Simulation summary

Crystal	Symmetry	Case	lab value	Method	Remark	Result
rhombohedral ZrTiCSe	R3m	S at the Se position (SSe), on 1 of 7 sublattice sites	-	PBEsol	-	substitutional energy -0.6 eV
monoclinic PtPdNi2Si4	Pm	neutral Si antisite on the Pt site (SiPt), 32-atom host supercell	-	PBE	-	average outward movement of the atoms coordinating the defect site 0.000 Å; largest atomic shift in the host crystal 0.205 Å
monoclinic HfO2	-	-	band gap 6.0 eV (monoclinic, approximate)	HSE06	-	computed E_gap 5.6 eV
NiAl6	R-3m	(11-20) surface, 7.1 Å film	-	PBEsol	-	vacuum work function 4.2 eV
monoclinic SrLaSi4	P2/c	-	-	LDA	-	average distance from Sr to its 12 nearest neighbors 3.215 Å; average distance from La to its 12 nearest neighbors 3.209 Å
Ni	-	-	saturation moment per atom 0.6 μB (bulk value)	PBE	-	net magnetic moment μ 0.6 μB per atom
hexagonal ordered Ta0.5Nb0.5N	P-6m2	Zr at the Nb position (ZrNb), on 1 of 9 sublattice sites	-	PBE	-	cell length a 2.965 Å; lattice parameter c 5.787 Å; mean dopant–neighbour distance over the 6 closest atoms 2.282 Å; relative change in mean atomic volume 0.674 %
monoclinic ordered GaP0.8As0.2	Cm	neutral P monovacancy (VP) (site 4 of 4), 30-atom host supercell	undoped GaP0.8As0.2 (alloy, F-43m): band gap 2.2 eV (300 K)	PBE	-	computed largest gap near EF 0.610 eV; computed gap between the highest occupied and lowest unoccupied levels 0.000 eV
trigonal ordered GaSe0.75S0.25	P3m1	As at the S position (AsS), on 1 of 4 sublattice sites	-	PBE+D4	doubtful: it includes the strain energy of another functional's geometry	substitutional energy 1.6 eV
tetragonal CdZn2S3	I-4m2	Cl at the S position (ClS) (next to 2 Cd and 2 Zn), on 1 of 15 sublattice sites	-	r²SCAN	-	cell length a 3.923 Å; lattice parameter c 17.02 Å; mean dopant–neighbour distance over the 4 closest atoms 2.642 Å; relative change in mean atomic volume 2.166 %
hexagonal MoSeTe	P6_3mc	isolated sheet, 2 layers thick	-	HSEsol	doubtful	IP 5.9 eV
orthorhombic Cu3Zn	Pmmm	-	-	MACE-MPA-0 (machine-learned potential)	-	average volume per atom 12 Å3/atom
monoclinic ordered Mg0.6Zn0.1Cd0.3O	Pm	-	-	PBE	-	effective mass of electrons 0.26 m_0
monoclinic BiSbS3	Cm	isolated sheet, layer number N = 1	-	LAK	-	computed minimum direct energy gap 1.959 eV
rhombohedral CoNiZrTiO6	R3	-	-	PBEsol	-	enthalpy of formation -2.2 eV atom⁻¹
rhombohedral SbBr3	R-3	isolated sheet, 2 layers thick	-	LDA	-	computed minimum direct energy gap 2.772 eV